First-principles data

According to DFT-HSE06, MnScSe3 (R-3) has a computed band gap of 0.00 eV. According to DFT-HSE06, TiGeO4 (I-4m2, No. 119) has a computed band gap of 4.03 eV. At the DFT-HSE06 level, C12H13IN2O4 (P21, No. 4) shows a computed band gap of 3.53 eV. In experiments on RbSc(SeO3)2 (P63mc), the optical gap is 4.9 eV (298 K, UV-vis diffuse reflectance). According to DFT-HSE06, RbSc(SeO3)2 (P63mc, No. 186) has a computed band gap of 5.93 eV. According to DFT-HSE06, NiPtPoO6 (P42nm) has a computed band gap of 0.68 eV. According to DFT-HSE06, β-vanadium oxysulfate (Pnma, No. 62) has a computed band gap of 3.38 eV. According to DFT-HSE06, AgHg2O2(NO3) (Pnma, No. 62) has a computed band gap of 1.96 eV. According to DFT-HSE06, BaFeMo2O8 (C2/m, No. 12) has a computed band gap of 2.37 eV. At the DFT-r2SCAN level, Cu2Au8Ge (Immm, No. 71) shows a computed band gap of 0.00 eV. At the r2SCAN+rVV10 level, C4H8N4O2 (P-1, No. 2) shows a computed band gap of 4.06 eV. As measured, Cu2GeSe3 (Cc) has a band gap of 0.81 eV (300 K, optical absorption edge). According to DFT-HSE06, Cu2GeSe3 (Cc) has a computed band gap of 0.46 eV. According to DFT-r2SCAN, LaIrSn3 (I4mm, No. 107) has a computed band gap of 0.00 eV.